We ran DFT-r2SCAN on zincblende cadmium telluride (space group F4̄3m) and found that its cell volume per atom is 35.2 A^3/atom. As measured, it has a volume of 34.01 Å³/atom (diffraction).

When niobium carbide (space group P6₃/mmc) is calculated with PET-OMAD-S (machine-learned potential), the cell volume per atom is 11.2 A^3/atom. In the lab, NbC (Fm-3m) shows a volume of 11.16 Å³/atom (diffraction).